Simulation summary

Compound  Symmetry  System  Functional  Remark  Result  experimental value
tetragonal BaTiO$_{3}$  P4mm  neutral missing barium atom (VBa), 30 atoms per supercell  DFT-PBE  doubtful: the moment doesn't fit the electron count, so bands are partly filled on this k-mesh  calculated maximum bandgap in the neighbourhood of the Fermi energy 2.119 eV; calculated gap between the highest occupied and lowest unoccupied levels 0.000 eV  BaTiO3 (P4mm): band gap 3.3 eV (n-type)
elpasolite Rb2NaFeF6  -  K substituting for Rb, 1 in 8  DFT-r2SCAN  -  calculated maximum bandgap in the neighbourhood of the Fermi energy 2.724 eV; calculated gap between the highest occupied and lowest unoccupied levels 2.724 eV  -
orthorhombic GaAl$_{5}$As$_{6}$  Pmm2  phosphorus substitutional on arsenic (PAs) (site 2 of 4), 1-in-12 replacement  HSE06@PBE  -  calculated maximum bandgap in the neighbourhood of the Fermi energy 2.066 eV; calculated gap between the highest occupied and lowest unoccupied levels 2.066 eV  -
trigonal Sc$_{2}$Ga$_{3}$AlN$_{6}$  P3m1  -  DFT-PBE  -  calculated maximum bandgap in the neighbourhood of the Fermi energy 1.414 eV; calculated gap between the highest occupied and lowest unoccupied levels 1.414 eV  -
monoclinic Ga$_{3}$Al$_{2}$P$_{2}$As$_{3}$  Cm  -  DFT-PBEsol  -  calculated maximum bandgap in the neighbourhood of the Fermi energy 0.950 eV; calculated gap between the highest occupied and lowest unoccupied levels 0.950 eV  -
orthorhombic GaAlN$_{2}$  C222  neutral missing aluminum atom (VAl), biaxial ε$_{∥}$ = -1.5% in (110) ({100} in cubic indices), 32 atoms/cell  DFT-PBEsol  -  calculated maximum bandgap in the neighbourhood of the Fermi energy 2.104 eV; calculated gap between the highest occupied and lowest unoccupied levels 0.454 eV  -
proustite (Ag$_{3}$AsS$_{3}$)  -  antimony substitutional on arsenic (SbAs), 1-in-4 replacement  DFT-PBE  -  calculated maximum bandgap in the neighbourhood of the Fermi energy 0.846 eV; calculated gap between the highest occupied and lowest unoccupied levels 0.846 eV  undoped Ag3AsS3 (R3c): band gap 2.0 eV (approximate)
orthorhombic FeS$_{2}$  -  neutral copper interstitial (Cu$_\text{i}$), 24 atoms per supercell  DFT-PBEsol  -  calculated maximum bandgap in the neighbourhood of the Fermi energy 0.320 eV; calculated gap between the highest occupied and lowest unoccupied levels 0.000 eV  -
cubic SrSnO$_{3}$  -  neutral lithium interstitial (Li$_\text{i}$), 40 atoms per supercell  DFT-r2SCAN  -  calculated maximum bandgap in the neighbourhood of the Fermi energy 1.698 eV; calculated gap between the highest occupied and lowest unoccupied levels 0.000 eV  undoped SrSnO3 (Pnma): band gap 4.0 eV (approximate value)
cubic C  Ia$\bar{3}$  -  DFT-HSE06  -  calculated maximum bandgap in the neighbourhood of the Fermi energy 3.678 eV; calculated gap between the highest occupied and lowest unoccupied levels 3.678 eV  C (phase not stated): band gap 5.48 eV (extrapolated to 0 K)
orthorhombic WMo$_{3}$S$_{8}$  Pmm2  neutral tungsten on the molybdenum site (WMo) (site 2 of 3), 24 atoms per supercell  HSE06@PBE  -  calculated maximum bandgap in the neighbourhood of the Fermi energy 1.356 eV; calculated gap between the highest occupied and lowest unoccupied levels 1.356 eV  -
rhombohedral Mg$_{2}$SSe  R$\bar{3}$m  -  DFT-PBEsol  -  calculated maximum bandgap in the neighbourhood of the Fermi energy 1.862 eV; calculated gap between the highest occupied and lowest unoccupied levels 1.862 eV  -
trigonal BaSr$_{2}$Ti$_{3}$O$_{9}$  P$\bar{3}$m1  neutral missing oxygen atom (VO) (site 2 of 2), 30 atoms per supercell  DFT-HSE06  doubtful  calculated maximum bandgap in the neighbourhood of the Fermi energy 2.389 eV  -
trigonal WMoS$_{2}$Se$_{2}$  P$\bar{3}$m1  niobium substitutional on tungsten (NbW), 1-in-6 replacement  DFT-HSE06  doubtful  calculated maximum bandgap in the neighbourhood of the Fermi energy 1.032 eV; total spin magnetic moment of the cell 0.497 Bohr magnetons; highest spin magnetic moment among all atomic sites 0.141 Bohr magnetons  WMoS2Se2 (alloy, P63/mmc): optical gap 1.74 eV (nanostructure, UV-Vis absorbance)
tetragonal BP  I$\bar{4}$m2  neutral phosphorus on the boron site (PB), 32-atom supercell at +1.5% (001) epitaxial strain  DFT (LDA)  -  calculated maximum bandgap in the neighbourhood of the Fermi energy 0.513 eV; calculated gap between the highest occupied and lowest unoccupied levels 0.000 eV  undoped BP (adamantine, F-43m): band gap 2.0 eV (300 K)
orthorhombic MgZnGeO$_{4}$  Imma  copper substitutional on zinc (CuZn), 1-in-4 replacement  DFT-PBEsol  -  calculated maximum bandgap in the neighbourhood of the Fermi energy 0.761 eV; calculated gap between the highest occupied and lowest unoccupied levels 0.000 eV  -
trigonal GaAl$_{2}$N$_{3}$  P3m1  magnesium substitutional on aluminum (MgAl) (site 1 of 4), dopant: Mg, 25%  DFT-PBEsol  doubtful: the moment doesn't fit the electron count, so bands are partly filled on this k-mesh  calculated maximum bandgap in the neighbourhood of the Fermi energy 1.969 eV; calculated gap between the highest occupied and lowest unoccupied levels 0.000 eV  GaAl2N3 (alloy, P63mc): band gap 4.87 eV (film, optical transmittance and reflectance)
rhombohedral BiFeO$_{3}$  -  silicon substitutional on bismuth (SiBi), 1-in-6 replacement  DFT-PBE  -  calculated maximum bandgap in the neighbourhood of the Fermi energy 0.341 eV; calculated gap between the highest occupied and lowest unoccupied levels 0.060 eV  -
wurtzite LiF  -  oxygen substitutional on fluorine (OF), 1-in-18 replacement  DFT-r2SCAN  -  calculated maximum bandgap in the neighbourhood of the Fermi energy 4.919 eV; calculated gap between the highest occupied and lowest unoccupied levels 2.113 eV  undoped LiF (NaCl structure, Fm-3m): band gap 13.6 eV
hexagonal YLuCl$_{6}$  P$\bar{6}$  neutral oxygen interstitial (O$_\text{i}$), 24 atoms per supercell  PBE0@PBE  -  calculated maximum bandgap in the neighbourhood of the Fermi energy 5.931 eV; calculated gap between the highest occupied and lowest unoccupied levels 5.931 eV  -
CdHg5Te6  P31m  neutral Cd-on-Te antisite (site 2 of 3), 36-atom cell  PW91  -  calculated maximum bandgap in the neighbourhood of the Fermi energy 0.342 eV; calculated gap between the highest occupied and lowest unoccupied levels 0.084 eV  -
trigonal Zn$_{6}$SSe$_{5}$  P3m1  -  PBE0@PBE  -  calculated maximum bandgap in the neighbourhood of the Fermi energy 3.221 eV; calculated gap between the highest occupied and lowest unoccupied levels 3.221 eV  -
tetragonal Ba$_{2}$F$_{2}$BrCl  P4mm  -  HSE06@PBE  -  calculated maximum bandgap in the neighbourhood of the Fermi energy 6.331 eV; calculated gap between the highest occupied and lowest unoccupied levels 6.331 eV  -
trigonal GeBi$_{2}$Sb$_{2}$Te$_{7}$  P3m1  neutral missing antimony atom (VSb) (site 1 of 2), 36 atoms per supercell  DFT (LDA)  -  calculated maximum bandgap in the neighbourhood of the Fermi energy 0.406 eV; calculated gap between the highest occupied and lowest unoccupied levels 0.000 eV  -
orthorhombic GaN  Cmc2$_{1}$  carbon substitutional on nitrogen (CN), doped with 12.5% carbon and biaxially strained by +1.2% in the (11$\bar{2}$0) plane  DFT-PBE  -  calculated maximum bandgap in the neighbourhood of the Fermi energy 1.787 eV; calculated gap between the highest occupied and lowest unoccupied levels 0.000 eV  undoped GaN (wurtzite, P63mc): band gap 3.51 eV (2 K)
layered hexagonal AlN  -  neutral missing aluminum atom (VAl), 48 atoms per supercell  DFT-PBE  -  calculated maximum bandgap in the neighbourhood of the Fermi energy 3.397 eV; calculated gap between the highest occupied and lowest unoccupied levels 0.000 eV  undoped AlN (phase not stated): band gap 6.2 eV (298 K, second group's measurement, ±0.1 eV, optical absorption)
willemite-II Si$_{3}$N$_{4}$  -  neutral oxygen interstitial (O$_\text{i}$), 56 atoms per supercell  DFT-PBEsol  -  calculated maximum bandgap in the neighbourhood of the Fermi energy 3.611 eV; calculated gap between the highest occupied and lowest unoccupied levels 3.611 eV  undoped Si3N4 (amorphous): band gap 5.0 eV (298 K)
orthorhombic Ga$_{4}$SeS$_{3}$  Imm2  neutral sulfur on the selenium site (SSe), 32 atoms per supercell  HSE06@PBE  -  calculated maximum bandgap in the neighbourhood of the Fermi energy 2.132 eV; calculated gap between the highest occupied and lowest unoccupied levels 2.132 eV  -
orthorhombic Zr$_{3}$Hf$_{3}$N$_{8}$  Imm2  -  DFT-HSE06  -  calculated maximum bandgap in the neighbourhood of the Fermi energy 1.774 eV; calculated gap between the highest occupied and lowest unoccupied levels 1.774 eV  -
tetragonal SnSi$_{4}$C$_{5}$  I$\bar{4}$m2  nitrogen substitutional on carbon (NC) (site 3 of 3), 1-in-25 replacement  DFT-r2SCAN  -  calculated maximum bandgap in the neighbourhood of the Fermi energy 1.369 eV; calculated gap between the highest occupied and lowest unoccupied levels 0.000 eV  -
cubic Ba$_{2}$ZrTiO$_{6}$  Fm$\bar{3}$m  -  DFT-r2SCAN  -  calculated maximum bandgap in the neighbourhood of the Fermi energy 2.672 eV; calculated gap between the highest occupied and lowest unoccupied levels 2.672 eV  Ba2ZrTiO6 (alloy, Pm-3m): band gap 3.3 eV (diffuse reflectance)
orthorhombic B$_{4}$NP$_{3}$  Pmm2  neutral lithium interstitial (Li$_\text{i}$), 32 atoms per supercell  DFT-PBEsol  -  calculated maximum bandgap in the neighbourhood of the Fermi energy 0.636 eV; calculated gap between the highest occupied and lowest unoccupied levels 0.000 eV  -